A sheet of Al3B5N5P3 (Cm) (1 layer) was studied in optB88-vdW, where its hole mass (harmonic mean over directions) equals 0.337 m_e.
LaLuW2O8 (C2) was studied in DFT (PBEsol), where its volume equals 12.5 Å³ per atom.
A neutral vacancy on the silicon sublattice (V(Si)) (site 3 of 8) in SnSi2 (Pm) (24-atom cell) was studied in HLE16, where its calculated gap between filled and empty levels equals 0.000 eV.
A neutral native gold interstitial (Au(i)) in Y4AuAg3 (P4/mmm) (32-atom cell) was studied in mBEEF, where its density of states within about 0.4 eV of the Fermi level equals 0.609 states/eV per atom.
Within DFT (PBEsol), the (110) facet of AgCu5 (Amm2) (4.4 Å film) is found to have a surface energy of 1.63 J/m².
Within SevenNet-l3i5 (machine-learned potential), phosphorus incorporated on the sulfur sublattice (P(S)) in Mg2Zn2STe3 (Pm) (1 in 4) is found to have a substitution energy of 1.37 eV.
Within HSE06 hybrid DFT, Zr3Fe2Ir (P4/mmm) is found to have a density of states within about 0.2 eV of the Fermi level of 0.473 states/eV per atom, a spin polarisation near the Fermi level of -24.43 % and a largest spin moment on one atom of 2.636 μB.
Within r2SCAN meta-GGA, the (110) surface of Nb5WMn4 (P4/mmm) (4.3 Å film) is found to have a density of states within about 0.2 eV of the Fermi level of 1.152 states/eV per atom.
Potassium incorporated on the strontium sublattice (K(Sr)) in SrSi2 (R-3m) (1 in 8) was studied in HSE06 hybrid DFT, where its substitution energy equals 1.38 eV.
MgCu2SiSe4 (Pmn21) was studied in HSE06 hybrid DFT, where its calculated widest gap near the Fermi level equals 2.124 eV and its calculated gap between filled and empty levels equals 2.124 eV.
Within WC, the (010) facet of CrPd2Au6 (C2/m) (6.0 Å film) (remark: not the ground state) is found to have a magnetic moment of 0.49 μB per atom.
Within HSE06 hybrid DFT, CaGaI3 (C2/m) is found to have a calculated smallest direct gap of 3.735 eV.
CaAg2Se2 (P-3m1) was studied in GW (G0W0 from PBEsol), where its calculated band gap equals 1.16 eV.
Within DFT (PBEsol), the (010) facet of CdTe (Pbca) (18.4 Å film) is found to have a surface energy of 0.18 J/m².
Ba2SrMgSi2 (Pmc21) was studied in r2SCAN meta-GGA, where its hole mass (harmonic mean over directions) equals 0.498 m_e, its shear modulus (Hill average) equals 19.52 GPa, its Young's modulus (Hill average) equals 48.75 GPa, its energy of mixing from BaSrSi and BaMgSi in the Pnma structure equals 27.36 meV/atom, its Poisson's ratio (Hill average) equals 0.249 and its longitudinal speed of sound in a polycrystal equals 3.901 km/s.
Within SevenNet-l3i5 (machine-learned potential), W6Mo (I4/mmm) is found to have a lowest optical phonon at the zone centre (negative if imaginary) of 58.50 cm⁻¹.
Within r2SCAN+D3(BJ), an ultrathin sheet of 2H-TaS2 (1 layer) (remark: doubtful: the average over energy may be far from the value at the Fermi level itself, and can even change the other way) is found to have a density of states within about 0.2 eV of the Fermi level of 0.759 states/eV per atom.
An ultrathin sheet of TiBr2 (C2/m) (4 layers) was studied in r2SCAN+rVV10+SOC, where its electron affinity equals 4.24 eV.
Within HSE06 hybrid DFT, an ultrathin sheet of Ge4SSe3 (Cmc2_1) (2 layers) (remark: doubtful) is found to have an electron affinity of 3.37 eV.
A neutral nickel-on-ruthenium antisite (Ni(Ru)) (site 2 of 3) in Nb2Ru3Ni3Al4 (P1) (36-atom cell) was studied in r2SCAN+rVV10, where its density of states within about 0.4 eV of the Fermi level equals 0.543 states/eV per atom.
Within HSE06 hybrid DFT, Mn3Pt (Pm-3m) is found to have a density of states within about 0.2 eV of the Fermi level of 0.237 states/eV per atom, a spin polarisation near the Fermi level of -9.10 % and a largest spin moment on one atom of 3.827 μB. Experiment gives it an ordered moment of 3 μB (for Mn, give or take 0.3, at 77 K, by neutron diffraction, on a powder).
Within DFT (PBEsol), Al substituting for Sn in ZrRu2Sn (Fm-3m) (1 in 8) is found to have a density of states within about 0.4 eV of the Fermi level of 0.327 states/eV per atom.
Within DFT (PBEsol), Ba2Mg6Ga3 (P31m) is found to have a density of states within about 0.4 eV of the Fermi level of 0.687 states/eV per atom.
Within AM05, the (101) facet of W2B (I4/mcm) (3.6 Å film) (remark: doubtful: it includes the strain energy of another functional's geometry) is found to have a surface energy of 3.77 J/m².